Simulation summary

Crystal, Symmetry, System, Method, Result, expt.
Cs2Cu2HfTe4, C222, -, r²SCAN+rVV10, bulk modulus 27 GPa, -
KLiN, I4/mmm, no spin, r²SCAN+rVV10, formation energy 0.07 eV/atom, -
sodium titanium oxide Na2TiO3, Cmc21, -, r2SCAN meta-GGA, volume 14.4 Å³/atom, -
Cs2KScCl6, R3, -, r²SCAN+rVV10, formation energy -2.42 eV/atom, -
LuIrGa intermetallic, Pnma, spin-paired calculation, r2SCAN meta-GGA, volume 18.1 Å³/atom, -
bismuth iridium sulfide BiIrS, Pca21, -, vdW-DF3-opt2, formation energy -0.27 eV/atom, -
rubidium lithium aluminum fluoride Rb2LiAlF6, Fm-3m, -, HSE06 hybrid DFT, formation energy -3.29 eV/atom, -
LiH6AsO6, P1, -, r²SCAN+rVV10, density 3.09 g/cm³; energy above competing phases -3 meV/atom; cohesive energy 3.88 eV/atom, -
BaLaMgTaO6, F-43m, -, r2SCAN meta-GGA, calculated band gap 3.69 eV, -
ZrReMn intermetallic, Imma, -, DFT (PBE), volume 16.2 Å³/atom, -
technetium trioxide fluoride (TcO3F), P21/c, -, r²SCAN+rVV10, volume 13.0 Å³/atom, "volume 13.40 Å³/atom (158 K, diffraction)"
NbO-type molybdenum mononitride, -, -, DFT (PBE), calculated band gap 0.00 eV, "MoN (phase not stated): band gap 0 eV (a metal, no gap)"